Within SevenNet-l3i5 (machine-learned potential), CHf3O2 [I4/mmm] is found to have a single-crystal elastic constant C44 of 71.12 GPa, a ν_VRH of 0.354, an isotropic aggregate V_P of 5.475 km s⁻¹, a transverse wave speed c_T in a polycrystalline solid of 2.601 km s⁻¹ and an elastic-constant Debye temperature T_D of 373.3 K.
CaGaMgSr [F-43m] was studied in DFT-LDA, where its min. optical phonon freq. at Γ (imag. as negative) equals 87.35 cm^-1.
Within TM, Al3Hf4 [P6/mmm] is found to have an enthalpy of formation of -0.4 eV/atom.
BaCuPdSi [R3m] was studied in DFT (PBEsol), where its calculated bandgap energy equals 0.0 eV.
Ga3S4Te4Tl [P1] was studied in PET-OMat-S (machine-learned potential), where its elastic-constant Debye temperature T_D equals 145.8 K.
Hf2RuZr [P4mm] was studied in DFT-LDA, where its D(E) averaged from about 0.2 eV below to about 0.2 eV above E_F equals 0.975 states/eV per atom and its ⟨v_F⟩ equals 3.814 10⁵ m/s.
Within HSE06 hybrid DFT, AsZr3 [Pm-3n] is found to have a cell volume per atom of 20 Å3/atom.
Within r2SCAN meta-GGA, GaInTi6 [P-6m2] is found to have an enthalpy of formation of -0.3 eV/atom.
MgYZn4 [Immm] was studied in r2SCAN+SOC, where its D(E) averaged from about 0.2 eV below to about 0.2 eV above E_F equals 0.396 states/eV per atom.
HfS2Se4TiZr [Cm] was studied in rev-vdW-DF2, where its cell volume per atom equals 23 Å3/atom.
CoCu4FeTa2 [Cmmm] was studied in DFT (PBEsol) (remark: without LO-TO splitting), where its highest phonon wavenumber at q = 0 (without LO–TO splitting) equals 258 cm^-1.
Experiment gives unstrained Ta3Sn (A15, Pm-3n) a band gap of 0 eV (a metal, no gap). Ta3Sn [Pm-3n] (-1.5% uniaxial strain along [111]) was studied in HSE06 hybrid DFT, where its calculated bandgap energy equals 0.0 eV.
Within DFT (PBEsol), CsI3Zn [Cmc2_1] is found to have a transverse wave speed c_T in a polycrystalline solid of 0.884 km s⁻¹ and an elastic-constant Debye temperature T_D of 84.36 K.
Within r2SCAN meta-GGA, Ag6InSn [P-6m2] is found to have an enthalpy of formation of 0.0 eV/atom.
Within r2SCAN+SOC, ReRh2 [Cmcm] (-2% biaxial strain parallel to (010)) is found to have a cell volume per atom of 14 Å3/atom.
Within DFT (PBEsol), PtRu [P4/mmm] (lattice parameters set to CoPt values) is found to have a min. optical phonon freq. at Γ (imag. as negative) of 207.0 cm^-1.
Within rev-vdW-DF2, O12Sc6Te [R-3] is found to have a calculated bandgap energy of 3.6 eV.
HgS2TeZn2 [P3m1] was studied in Stillinger-Weber (force field), where its cell volume per atom equals 24 Å3/atom.
Within r2SCAN meta-GGA, AlInNa2S4 [I-4] is found to have an orientationally averaged electronic relative permittivity ε_r,∞ of 4.003, a static refractive index n(0) averaged over directions of 2.001 and an optical anisotropy Δn (n_e − n_o) of 0.013.
In experiments on Al (Fm-3m), the volume is 16.41 Å³/atom (diffraction). Al [Im-3m] was studied in EAM (force field), where its cell volume per atom equals 16 Å3/atom.
Cd2HgSeTe2 [P3m1] was studied in r2SCAN meta-GGA, where its min. optical phonon freq. at Γ (imag. as negative) equals 20.93 cm^-1, its average κ_L at 300 K equals 1.609 W m⁻¹ K⁻¹, its κ_lat ⊥ c at 300 K equals 1.670 W m⁻¹ K⁻¹, its lattice contribution to the c-axis thermal conductivity at 300 K equals 1.488 W m⁻¹ K⁻¹ and its Tr(κ_L)/3 at 300 K with zero isotopic mass variance equals 1.617 W m⁻¹ K⁻¹.
Mg2Mn2SeTe3 [P-4m2] (lattice parameters set to Mg2Zn2SeTe3 values) was studied in HLE16, where its magnetization M equals 1.3 μB per atom.
AgAl2LiS4 [I-4] was studied in DFT (PBEsol), where its min. optical phonon freq. at Γ (imag. as negative) equals 64.91 cm^-1, its orientationally averaged electronic relative permittivity ε_r,∞ equals 5.248, its static refractive index n(0) averaged over directions equals 2.291 and its optical anisotropy Δn (n_e − n_o) equals -0.028.
Al2CaO6Sn [R3] was studied in DFT (PBEsol), where its calculated minimum direct energy gap equals 2.718 eV.